Crystal  Space group  Case  lab value  Functional  Remark  Result
Ba2CoWO6  Fm-3m  -  ordered moment = 2 μB (for Co, at 2 K, by neutron diffraction, on a powder)  GGA-PBEsol  -  D(E) averaged from about 0.4 eV below to about 0.4 eV above EF 0.338 states/eV per atom; spin polarization ratio near the Fermi energy -92.14 %; largest local spin magnetic moment μ_spin 2.588 μ_B
ErFe2B2  I4/mmm  -  -  PBEsol+SOC  -  D(E) averaged from about 0.2 eV below to about 0.2 eV above EF 1.692 states/eV per atom; largest local spin magnetic moment μ_spin 2.461 μ_B; maximum absolute local orbital moment 3.672 μ_B
In3BiTe4  I4/mmm  neutral In antisite on the Te site (InTe) (next to 2 Bi and 4 In), supercell size: 32 atoms, reference: pure elements  -  SG4  doubtful: it includes the strain energy of another functional's geometry  ΔEf 0.65 eV
ZrW2O8  P-3m1  sheet, 1 layer  -  rVV10  -  mean nearest-neighbour (NN) spacing 1.813 Å; out-of-plane distance between the outermost atoms 7.031 Å; lattice parameter a 5.978 Å
Sr2InSn  P2_1/m  Hf-for-Sr substitution (HfSr) (next to 4 In and 3 Sn), on 1 of 16 sublattice sites  -  SevenNet-l3i5 (machine-learned potential)  -  substitution energy E_sub 1.84 eV
PdAu2Sn3  R-3c  Ga substituting for Sn, 8.33% Ga  -  r²SCAN  -  lattice parameter a 7.293 Å; c lattice constant 16.85 Å; mean distance between the dopant and its 6 nearest neighbours 2.710 Å; volume change per atom -1.419 %
YScZnIn  F-43m  (110) surface, 7.5 Å thick film  -  HSE06  -  calculated bandgap energy 0.00 eV
VNiGe  Pnma  (001) surface, 3.5 Å thick film  -  PBEsol+DMFT  -  largest local d moment surviving at long times in the paramagnet 0.796 μ_B; max. d-shell μ_inst 2.091 μ_B; mass enhancement factor 1.729
IrZnGa  P-62m  (10-10) surface, 14.4 Å thick film  -  r²SCAN  -  D(E) averaged from about 0.2 eV below to about 0.2 eV above EF 0.385 states/eV per atom
Cu3Au-type MnPt3  -  Zn-for-Pt substitution (ZnPt), on 1 of 24 sublattice sites  -  HSE06  doubtful  total magnetic moment per cell 38.47 μ_B
BaRh2In  R-3m  -  -  PET-OMat-S (machine-learned potential)  without LO-TO splitting  highest Γ-point phonon frequency 199 cm^-1
AgCu3Ni2Sn2  C2/m  -  -  r²SCAN  -  lattice parameter a 7.429 Å; b lattice parameter 4.352 Å; c lattice constant 7.429 Å; crystal density 9.514 g/cm^3; mean nearest-neighbour (NN) spacing 2.563 Å; mean nearest-neighbour (NN) distance of silver for a coordination number of 14 2.835 Å
RbPtO6I  P312  (11-20) surface, 7.8 Å film  -  r2SCAN+D3(BJ)  -  calculated bandgap energy 1.11 eV
LaYNi4Sn2  P-6m2  (11-20) surface, 8.7 Å thick film  -  HSE06  -  calculated bandgap energy 0.00 eV
Ca4AgCuN2  Amm2  -  -  r²SCAN  -  ΔHf -0.63 eV/atom
Mg5Ga4Al4  P-1  -  -  GGA-PBEsol  -  D(E) averaged from about 0.4 eV below to about 0.4 eV above EF 0.391 states/eV per atom
Sc2Rh5B2Ge  P4/mbm  Ti-for-Sc substitution (TiSc), on 1 of 8 sublattice sites  -  PET-OMat-S (machine-learned potential)  -  substitution energy E_sub 0.92 eV
YIr6Ge3Si  P-6m2  neutral vacant Ir site (VIr) (12-fold site), supercell size: 33 atoms, reference: pure elements  -  r2SCAN+D3(BJ)+SOC  doubtful: it includes the strain energy of another functional's geometry  ΔEf 1.28 eV
Hf4ZrSe6Te4  P3m1  neutral vacant Te site (VTe) (site 3 of 4), 45-site supercell  -  r2SCAN+D3(BJ)  -  mean outward relaxation of the nearest neighbours around the defect 0.293 Å; greatest distance moved by any host atom 0.342 Å
Fe5Pt3  Cmmm  Ga-for-Pt substitution (GaPt) (next to 8 Fe and 4 Pt), on 1 of 12 sublattice sites  -  r²SCAN  -  substitution energy E_sub -0.06 eV
Zn2SnSi2O8  C2/m  neutral Zn antisite on the Si site (ZnSi), 26-site supercell  -  r2SCAN+rVV10  doubtful: the moment doesn't fit the electron count, so bands are partly filled on this k-mesh  total magnetic moment per cell 1.5 μ_B; largest local spin magnetic moment μ_spin 0.267 μ_B
Mg2Pb2Se3Te  P1  neutral vacant Pb site (VPb) (next to 4 Se and 2 Te), 32-site supercell  -  GGA-PBEsol  -  calculated maximum gap around the Fermi energy 1.059 eV; calculated energy separation between the highest filled and lowest empty states 0.000 eV
TiWMoAl  F-43m  -  -  SCAN  -  D(E) averaged from about 0.4 eV below to about 0.4 eV above EF 0.873 states/eV per atom
Ta5NbN3  R3  Sb-for-Ta substitution (SbTa) (site 3 of 3), on 1 of 20 sublattice sites  -  HSE06  -  D(E) averaged from about 0.4 eV below to about 0.4 eV above EF 0.361 states/eV per atom